## Heusler FeCo2Ge, Ag incorporated on the Co sublattice, site fraction 1/16
DFT (r2SCAN) results
lattice constant a: 5.744 Å
mean distance from the doped site to its 8 nearest neighbours: 2.568 Å
change in volume per atom: 2.158 %

## SrMgZn, (001) film, about 8 Å thick (on the ordered crystal's own axes), with Ba for the outermost Sr
DFT (PBEsol) results
density of states within about 0.2 eV of the Fermi level: 0.827 states/eV per atom

## wolframite-type GaTaO4 [P2/c], Cr substituting for Ta, 1 in 8
r²SCAN-L results
net spin moment of the cell: 1 μB
largest spin moment on one atom: 0.948 μB

## ordered Ga0.4Al0.6P [I-4m2, no. 119], Ge incorporated on the P sublattice (site 1 of 3), site fraction 1/25
hybrid DFT (HSE06) results
remark: doubtful
net spin moment of the cell: 1 μB

## As1 Bi3 Se3 [P2_1/m, no. 11]
DFT (r2SCAN) results
hole mass (harmonic mean over directions): 0.265 m_e

## Al1 C1 Cr2 (11-20) surface [R-3m, no. 166], 8.4 Å thick film
DFT (PBEsol) results
magnetic moment: 0.60 μB per atom

## Sb2 Sc2 Se3 Te3 [Cm, no. 8], 2D form, layer count 1
HSEsol+SOC results
remark: doubtful
electron affinity: 4.22 eV

## Ge1 Li1 Pr1 [P-62m, no. 189]
DFT (PBEsol) results
largest spin moment on one atom: 1.995 μB

## Fe2 Pd7 (001) surface [Fmmm, no. 69], 11.6 Å thick film
DFT (r2SCAN) results
work function: 4.72 eV

## Al12 Ta3 W1 [Immm, no. 71]
EAM (force field) results
volume: 16.8 Å³ per atom

## Al6 As1 N5 [R3, no. 146]
DFT (r2SCAN) results
computed widest gap near the Fermi level: 2.727 eV
computed gap between filled and empty levels: 2.727 eV

## La2 Mn2 O3 Se2 [I4/mmm, no. 139]
hybrid DFT (HSE06) results
remark: not the ground state; doubtful
computed band gap: 1.86 eV
measured: optical gap = 1.56 eV (single crystal, dark exciton)